First-principles data

TiNiSi2 (Pmn21), (100)-oriented surface, 3.8 Å thin film
functional: PBE
γ_surf: 1.4 J/m²

zinc germanium dinitride (P3m1), (11-20)-oriented surface, 9.6 Å thin film
functional: HSE06
E_vac − E_VBM: 5.8 eV

SnPbS2 (P4/mmm), (110)-oriented surface, 5.9 Å thin film
functional: LAK
E_vac − E_VBM: 4.3 eV

wurtzite MgTe (P63mc), neutral Te vacancy, under -0.5% of biaxial strain in the (0001) plane, 36-atom cell
functional: PBE
average nearest-neighbor outward relaxation at the defect site: -0.374 angstrom
maximum displacement of a host atom from its unrelaxed position: 0.482 angstrom

B4SbAs3 (P-43m)
functional: PBEsol
ΔHf: 0.1 eV/atom

ordered SnS1.25Se0.75 (Cm), neutral Se vacancy (site 2 of 3), simulation box of 24 atoms
functional: HSE06
computed largest energy gap near the Fermi level: 1.084 eV
computed electronic gap between occupied and empty levels: 1.084 eV
observed: undoped SnS1.25Se0.75 (alloy, P-3m1): optical gap 1.71 eV (300 K, piezoreflectance)

indium monoarsenide, (110) film, ≈9 Å thick, As → Sb substitution at the outermost As sites
functional: PBEsol
average nearest-neighbour interatomic distance: 2.650 angstrom
distance between the outermost atomic planes: 7.529 angstrom
nearest-neighbour distance from a substitution site to the rest of the slab: 2.763 angstrom

InGa4AlN6 (P3)
functional: PBEsol
average electron effective mass: 0.17 m_0

Bi2Sb2SeTe5 (Pm), sheet, 2L
functional: rVV10
remark: doubtful
EA: 4.7 eV

W2Ag (Fmmm), (001)-oriented surface, 20.8 Å thin film
functional: r2SCAN
work function φ: 5.8 eV

Cd4As2S (P3m1), (11-20) surface, 8.9 Å film
functional: PBEsol
E_vac − E_VBM: 5.1 eV

Ru2Cu3Al5 (C2/m), Ge substitutional on Al (next to 6 Al, 4 Cu and 4 Ru), with 10% germanium
functional: PBEsol
lattice parameter a: 12.63 angstrom
b: 4.194 angstrom
cell parameter along the c axis: 5.102 angstrom
average distance from the dopant site to its 14 nearest neighbors: 2.738 angstrom
change in cell volume per atom: 0.258 %

hafnium(III) nitride (I4/mmm), with -1% equibiaxial strain applied parallel to (001)
functional: PBEsol
N(E) within ~0.4 eV of EF: 0.284 states/eV per atom

YLuGe2O7 (C2)
functional: mBJ
average electron effective mass: 0.56 m_0

KSbS2 (C2/c), (001)-oriented surface, 11.9 Å thin film
functional: r2SCAN
EA: 3.3 eV

HfTiO4 (I41/a)
functional: LAK
computed bandgap energy: 3.8 eV
observed: HfTiO4 (orthorhombic, Pbcn): optical gap 3.42 eV (film, as deposited, indirect allowed transition, XPS Hf:Ti 0.48:0.52, optical absorption)

NiZnGa4 (C2/m), (100)-oriented surface, 13.3 Å thin film
functional: LDA
remark: doubtful: the k-mesh, or the interpolation on it, may be too coarse
N(E) within ~0.2 eV of EF: 0.370 states/eV per atom

CdHg3S2Te2 (Cmm2)
functional: Stillinger-Weber (force field)
bulk elastic modulus: 50 GPa

HfMoSe3Te (P3m1), vanadium substitutional on Mo, substitution level 1/4
functional: rev-vdW-DF2
lattice parameter a: 3.486 angstrom
cell parameter along the c axis: 13.30 angstrom
average distance from the dopant site to its 6 nearest neighbors: 2.534 angstrom
change in cell volume per atom: -0.569 %

rhombohedral elemental antimony (R-3m)
functional: PBE
cell volume per atom: 32 Å^3/atom
observed: volume 30.21 Å³/atom (299 K, diffraction)

B1 magnesium monosulfide, (001)-oriented surface, 10.4 Å thin film
functional: HSE06@PBE
E_vac − E_VBM: 6.2 eV

ordered Sb2Se0.5Te2.5 (C2/m)
functional: PBEsol
remark: without LO-TO splitting
highest optical phonon frequency at Γ: 172 cm^-1

ReSSe (R3m), sheet, 5 layers
functional: PBE+D3(BJ)
N(E) within ~0.2 eV of EF: 0.696 states/eV per atom

NbMoS4 (Cm), sheet, layer count 1
functional: r2SCAN+rVV10
N(E) within ~0.2 eV of EF: 0.473 states/eV per atom